Simulation summary

Crystal	Space group	Case	Method	Remark	Result	lab value
Cu2NiSn	Cmcm	(001) surface, 8.7 Å film	RPBE	-	work function φ 4.42 eV	-
SnGeSeTe	R3m	neutral Ge on the Te site, 28-atom cell, from the pure elements	DFT (PBEsol)	doubtful	energy of formation 1.26 eV	-
MnP-type nickel monosilicide	Pnma	(001) slab, 8.3 Å film	DFT (PBE)	-	work function φ 4.31 eV	NiSi (Pnma): work function 4.84 eV (approximate value)
AlBN2	R3m	(11-20) surface, 8.6 Å film	HSE06@PBE	-	calculated direct band gap 3.835 eV	-
HZO	C2/m	nanosheet, 2 layers	PBE+D3(BJ)	-	mean nearest-neighbour distance 2.101 angstrom; thickness between the outermost atoms 6.622 angstrom; average spacing between adjacent layers 4.680 angstrom	-
ZnSnS2	R3m	-	GLLB-SC	-	directionally averaged hole effective mass (harmonic mean) 0.632 m0	-
PtTiSi2	Pm	neutral Pt monovacancy (next to 2 Pt, 6 Si and 2 Ti), 32-atom cell	DFT (PBEsol)	-	D(E) averaged from about 0.4 eV below to about 0.4 eV above EF 0.634 states/eV per atom	-
MoSeTe	C2/m	sheet, 2 layers	DFT-LDA	-	calculated energy gap 0.92 eV	-
SiO2	P21	neutral Si vacancy (site 1 of 2), 36-atom cell	optB88-vdW	-	calculated widest band gap in the vicinity of the Fermi level 3.592 eV; calculated energy separation between the highest filled and lowest empty states 1.001 eV	undoped SiO2 (phase not stated): band gap 9.0 eV (300 K)
SnPbSTe	R3m	(11-20) slab, 6.6 Å film	DFT (PBE)	-	IP 4.44 eV	-
potassium triselenide	Cmc2_1	-	HSE06 hybrid DFT	-	calculated energy gap 1.45 eV	-
orthorhombic germanium monosulfide	-	nanosheet, 1 layer	PBE0@PBE	-	CBM depth below vacuum 2.69 eV	GeS (Pnma): electron affinity 4.11 eV (photoemission ionisation energy minus band gap)